DFT results

K₂I₃BrF₂ [I4mm] by PET-MAD-S 1.6 (machine-learned potential) -> formation enthalpy -1.55 eV atom⁻¹
AuInS [R3̄m] by r²SCAN -> volumetric mass density 7.715 g/cc, average nearest-neighbour interatomic distance 2.463 Å, a-axis lattice constant 6.287 Å, lattice constant c 25.94 Å
Ga₃B₅N₅As₃ [P3m1], using the Al₃B₅N₅As₃ cell parameters by r²SCAN+rVV10 -> density of states N(E) averaged over approximately EF ± 0.4 eV 0.279 states/eV per atom
AgSbTe2 [R-3m] by PBEsol -> bulk modulus B0 61 GPa; vs experiment: AgSbTe2 (rocksalt (B1), disordered Ag/Sb, Fm-3m): bulk modulus 45 GPa (powder, 300 K, high-pressure X-ray diffraction)